Computed values

According to PBE, BaCdOSe (Pm) has a volume per atom of 25 Å^3/atom. According to PBE, ZrHf₄N₅ (I4/mmm) has a volume per atom of 12 Å^3/atom. At the PBEsol level, hexagonal Na₃Bi (P6₃/mmc) shows a volume per atom of 30 Å^3/atom. When BaFe2P2 (I4/mmm) is measured, the volume is 18.35 Å³/atom (diffraction). At the PET-MAD-S 1.6 (machine-learned potential) level, BaFe₂P₂ (I4/mmm) shows a volume per atom of 18 Å^3/atom. According to revPBE, CuNb (Pm-3m) has a volume per atom of 16 Å^3/atom. According to PBE, AlInGa2Sb4 (P-4m2) (-1.5% biaxial strain in the (100) plane) has a volume per atom of 31 Å^3/atom. According to PBEsol, Pb3HfNb2O9 (Cmmm) (+0.5% biaxial strain in the (001) plane) has a volume per atom of 14 Å^3/atom. At the optB88-vdW level, WMoTe₄ (P6̄m2) shows a volume per atom of 27 Å^3/atom. According to r²SCAN, WVSn₂S₈ (C2/m) (+1.5% uniaxial deformation along [010]) has a volume per atom of 22 Å^3/atom. At the r²SCAN level, HfNbTi2O8 (Pmmm) (-2.4% biaxial strain in the (001) plane) shows a volume per atom of 11 Å^3/atom. At the LDA level, Al₄AsSb₃ (R3m) shows a volume per atom of 27 Å^3/atom. When Mo3TlTe3 (P63/m) is measured, the volume is 25.20 Å³/atom (diffraction). According to PBEsol, Mo₃TlTe₃ (P6₃/m) has a volume per atom of 25 Å^3/atom. As measured, AlN (P63mc) has a volume of 10.43 Å³/atom (diffraction). At the PET-OMAD-S (machine-learned potential) level, AlN (F4̄3m) shows a volume per atom of 10 Å^3/atom. As measured, PbF2 (Fm-3m) has a volume of 18.02 Å³/atom (diffraction). According to PBEsol, PbF2 (Fm-3m) (remark: doubtful) has a volume per atom of 17 Å^3/atom. When unstrained WS2 (P63/mmc) is measured, the volume is 17.68 Å³/atom (diffraction). At the SevenNet-l3i5+D3(BJ) (machine-learned potential) level, tungstenite (WS₂) (P6₃/mmc) (-0.75% uniaxial deformation along [112̄0]) shows a volume per atom of 17 Å^3/atom. At the RPBE level, ZrMoO₄F₂ (Pmmm) shows a volume per atom of 16 Å^3/atom.